{"compound": "L12 ZrIr3", "experimental value": "a = 3.94 Å (diffraction)", "method": "DFT-PBEsol", "theoretical density [g/cm³]": 18.26, "avg. NN distance r_NN [angstrom]": 2.780, "length of lattice vector a [angstrom]": 3.931, "⟨d_NN⟩ (Zr site, 12-fold coordination) [angstrom]": 2.780}
{"compound": "cubic KTaO3", "system": "under biaxial strain of -2% in the (001) plane", "experimental value": "unstrained KTaO3 (cubic perovskite, Pm-3m): density 7.022 g/cm³ (calculated from crystal structure)", "method": "DFT-r2SCAN", "theoretical density [g/cm³]": 7.209, "avg. NN distance r_NN [angstrom]": 2.131, "shortest center-to-vertex distance in the O coordination polyhedron [angstrom]": 1.958, "distance from oxygen to the furthest atom in its first coordination sphere [angstrom]": 2.013, "ε_zz (z normal to the (001) plane) [%]": 0.761}